Simulation summary

With r²SCAN, we obtain for Sn2CuO2Cl2 (space group C2/m) (remark: doubtful: it includes the strain energy of another functional's geometry) a formation energy of -1.12 eV/atom.

Calculations on tetragonal In4SnGeS2 (space group I-4) with WC (remark: doubtful: it includes the strain energy of another functional's geometry) yield an energy of mixing from In2SnS and In2GeS in the I-42d structure of 5.999 meV/atom.

With SevenNet-0 (machine-learned potential), we obtain for rhombohedral YRhF6 (space group R-3) a volume of 15.6 Å³/atom.

With PET-OMAD-S (machine-learned potential), we obtain for rhombohedral InAl3Sb2As2 (space group R3m) (on the lattice of InGa3Sb2As2) a lowest optical phonon at the zone centre (negative if imaginary) of 35.46 cm⁻¹.

Calculations on Rb2ScInIBr5 (space group P1) with r²SCAN yield a density of 3.747 g/cm³, a mean distance to the nearest neighbour of 2.900 Å, a lattice constant a of 7.670 Å, a lattice constant b of 7.785 Å, a lattice constant c of 8.263 Å and a mean distance from I to its nearest neighbour of 3.006 Å.

With MACE-MPA-0 (machine-learned potential), we obtain for orthorhombic LaTaN2O (space group Ima2) a formation energy of -2.05 eV/atom.

With optB88-vdW, we obtain for monoclinic Y6Si3Te2S (space group C2/m) a density of states within about 0.4 eV of the Fermi level of 0.313 states/eV per atom.

Calculations on tetragonal AgNi2VS4 (space group P-42m) with PBEsol+DMFT yield a largest lasting moment of a d shell in the paramagnet of 0.457 μB, a largest instantaneous moment of a d shell of 1.765 μB and a mass enhancement of the quasiparticles of 1.971.

As measured, Zn2GeO4 (R-3) has a volume of 13.41 Å³/atom (diffraction). Calculations on orthorhombic Zn2GeO4 (space group Imma) with HSE yield a volume of 10.6 Å³/atom.

Calculations on monoclinic MgZn3Se2STe (space group Pm) with rMS-RPBEl yield a formation energy of -0.73 eV/atom.

Calculations on tetragonal ZnGa2SiAs4 (space group I-42m) (-1% biaxial strain in the (100) plane) with HSE (remark: without LO-TO splitting) yield a highest zone-center phonon of 400 cm-1.

With HSE12s+SOC, we obtain for cubic HfIrAuIn (space group F-43m) a volume of 18.0 Å³/atom.

With LDA, we obtain for monoclinic Pb3ZnSTe2Se (space group Pm) a formation energy of -0.38 eV/atom.

With LDA, we obtain for rhombohedral HgIn4Sb4S (space group R3m) (remark: doubtful: it includes the strain energy of another functional's geometry) a formation energy of -0.11 eV/atom.

Experiment gives unstrained BP (F-43m) a volume of 11.68 Å³/atom (diffraction). Calculations on wurtzite BP (+0.75% biaxial strain in the (11-20) plane) with LDA yield a volume of 11.5 Å³/atom.

Calculations on triclinic SrAuAg (space group P-1) with HSE yield a volume of 25.6 Å³/atom.

Calculations on Sn2PbSi (space group I-42d) with PET-OMat-S (machine-learned potential) yield a bulk modulus of 38 GPa.

Experimentally, Si3P4 (P-43m) has a highest zone-centre phonon of 494 cm⁻¹ (nanostructure, infrared absorption). Calculations on defect zincblende Si3P4 with PET-OMAD-S (machine-learned potential) (remark: without LO-TO splitting) yield a highest zone-center phonon of 495 cm-1.

With MACE-MPA-0 (machine-learned potential), we obtain for rhombohedral CaAl2SnO6 (space group R3) an elastic constant C44 of 72.11 GPa, a Poisson's ratio (Hill average) of 0.274, a longitudinal speed of sound in a polycrystal of 7.512 km/s, a transverse speed of sound in a polycrystal of 4.195 km/s and an elastic Debye temperature of 630.2 K.

Calculations on CsTlTaSI5 (space group Imm2) with GGA-PBEsol yield a volume of 38.3 Å³/atom.

When CuAlSe2 (I-42d) is measured, a = 5.602 Å (chalcopyrite) and the density is 4.7 g/cm³ (chalcopyrite). With HSE, we obtain for chalcopyrite CuAlSe2 (space group I-42d) a lattice constant a of 5.637 Å, a lattice constant c of 11.05 Å, a density of 4.702 g/cm³, a mean distance to the nearest neighbour of 2.413 Å and a mean distance from Se to its 4 nearest neighbours of 2.425 Å.

With r²SCAN, we obtain for Cd5S3SeTe (space group R3m) a lattice constant a of 4.284 Å, a lattice constant c of 52.59 Å, a density of 5.154 g/cm³ and a mean distance to the nearest neighbour of 2.590 Å.

With r²SCAN, we obtain for tetragonal Sr2LaNbO6 (space group I4/m) (remark: without LO-TO splitting) a highest zone-center phonon of 782 cm-1.

With GGA-PBEsol, we obtain for orthorhombic NbNi5 (space group Cmmm) (remark: doubtful: the average over energy may be far from the value at the Fermi level itself, and can even change the other way) a density of states within about 0.2 eV of the Fermi level of 0.852 states/eV per atom.

With r²SCAN, we obtain for rocksalt KF (+0.8% biaxial strain in the (111) plane) an energy relative to the unstrained cell of 0.180 meV/atom and a mean in-plane stress, positive in tension of 0.394 GPa.

With HSE, we obtain for MnPd2In (space group Fm-3m) (at 2.5 GPa) a lowest optical phonon at the zone centre (negative if imaginary) of 114.1 cm⁻¹.

Calculations on monoclinic Ag2CdSiSeTe3 (space group Cm) with GGA-PBEsol yield a bulk modulus of 48 GPa.

Calculations on monoclinic BaSrTiSe4 (space group P21/m) with GGA-PBEsol yield a bulk modulus of 32 GPa.

With DD-r2SCANH, we obtain for tetragonal MgZnS2 (space group P-4m2) (+2% biaxial strain in the (001) plane) a calculated band gap of 4.33 eV.

Calculations on tetragonal HfTaSi (space group P4/nmm) with r²SCAN yield a lattice constant a of 3.803 Å, a lattice constant c of 7.351 Å, a density of 12.10 g/cm³, a mean distance to the nearest neighbour of 2.719 Å and a mean distance from Ta to its 8 nearest neighbours of 2.697 Å.

With rVV10, we obtain for orthorhombic BaSI (space group Immm) a hole mass (harmonic mean over directions) of 2.895 m_e.

Calculations on HfZr3Au4Al4 (space group Imm2) with r²SCAN yield a formation energy of -0.67 eV/atom.